First-principles data

* CsYCoF6 [P2_1/m]: PBE+U volume 16.9 Å³/atom
* MgCdSe2 [P3m1]: PET-OMat-S (machine-learned potential) volume 28.4 Å³/atom
* In4Br7 [R-3m]: DFT (LDA) volume 32.1 Å³/atom [lab value: volume = 35.09 Å³/atom (diffraction)]
* silica (SiO2) [Fddd], [001] axis strained uniaxially by +1.2%: DFT-PBEsol volume 13.9 Å³/atom [lab value: unstrained SiO2 (P3121): volume = 12.58 Å³/atom (diffraction)]
* PZT 50/50 (Pb2ZrTiO6) [P4mm]: DFT-PBEsol volume 13.4 Å³/atom
* Zn4Sn2SiGeO12 [R3], at p = 5 GPa: rigid-ion Morse (force field) volume 9.8 Å³/atom
* Cs2Mn2ZnO4 [C2/c]: PBE+U volume 18.4 Å³/atom
* Co [I4/mmm]: DFT-PBEsol volume 10.6 Å³/atom [lab value: Co (Fm-3m): volume = 11.13 Å³/atom (291 K, diffraction)]
* TiAl3O6 [R3]: vdW-DF-cx volume 9.2 Å³/atom
* Ba2PbTiO6 [Pmm2], -1.2% uniaxial strain along [100]: PET-OMAD-S (machine-learned potential) volume 14.3 Å³/atom
* Ti4CN3 [C2/m], -2% isotropic strain within the (010) plane: GFN1-xTB (tight binding) volume 9.2 Å³/atom
* MgGeCS [Pmm2]: rev-vdW-DF2 volume 16.9 Å³/atom
* Zn8S7Se [Pm], [010] axis strained uniaxially by -1.5%: PET-MAD-S 1.6+D3(BJ) (machine-learned potential) volume 19.6 Å³/atom
* Sr2In2AlPb [P3m1], [1-100] axis strained uniaxially by +3.6%: DFT (LDA) volume 27.9 Å³/atom
* TaW3GeSi7 [Cm], [010] axis strained uniaxially by +1.5%: DFT-r2SCAN volume 14.0 Å³/atom
* wurtzite zinc sulfide, -1.5% isotropic strain within the (0001) plane: PBEsol+D3(BJ) volume 18.3 Å³/atom [lab value: unstrained ZnS (P63mc): volume = 19.81 Å³/atom (diffraction)]
* MnHfO2Br2 [Pmm2], +2.4% uniaxial strain along [010]: rev-vdW-DF2 volume 20.5 Å³/atom
* TiOHCl [Pmm2], +0.8% biaxial strain in the (001) plane: MACE-MPA-0 (machine-learned potential) volume 13.0 Å³/atom
* InGa3N3Sb [P3m1], -1.5% isotropic strain within the (0001) plane: rev-vdW-DF2 volume 15.6 Å³/atom
* WMo3Se2Te6 [P3m1]: rev-vdW-DF2 volume 24.3 Å³/atom
* HfSiC2 [P3m1]: PET-OMat-S (machine-learned potential) volume 13.3 Å³/atom
* Sr7CaTi8O24 [Pm-3m], +0.5% isotropic strain within the (111) plane: PET-OMat-S (machine-learned potential) volume 12.3 Å³/atom
* KSr2V3O10 [P4/mmm]: PBE+U volume 13.2 Å³/atom
* Cu2ZnSnO4 [P-3m1]: DFT-PBEsol volume 13.1 Å³/atom
* NaInTe2 [I4/mcm], at 1 GPa: DFT-PBEsol volume 28.8 Å³/atom [lab value: NaInTe2 (I4/mcm) at ambient pressure: volume = 31.53 Å³/atom (diffraction)]
* Ta4AlTe4Se4 [F-43m]: MACE-MPA-0 (machine-learned potential) volume 25.8 Å³/atom
* indium oxide (In2O3) [R-3c], at p = 15 GPa: MACE-MPA-0 (machine-learned potential) volume 12.2 Å³/atom [lab value: In2O3 (R-3c) at ambient pressure: volume = 12.61 Å³/atom (diffraction)]
* Al12Sb3PAs8 [Cm], +1.5% isotropic strain within the (001) plane: DFT-PBE volume 25.3 Å³/atom
* gallium phosphate (GaPO4) [C222_1]: PBE+D4 volume 13.3 Å³/atom [lab value: volume = 13.89 Å³/atom (diffraction)]
* Fe2Pt3Ni3 [Cmmm], at 20 GPa: EAM (force field) volume 11.1 Å³/atom
* LiAg3 [P63/mmc]: PET-OMat-S (machine-learned potential) volume 17.1 Å³/atom
* W6C5 [C2/m]: WC volume 10.9 Å³/atom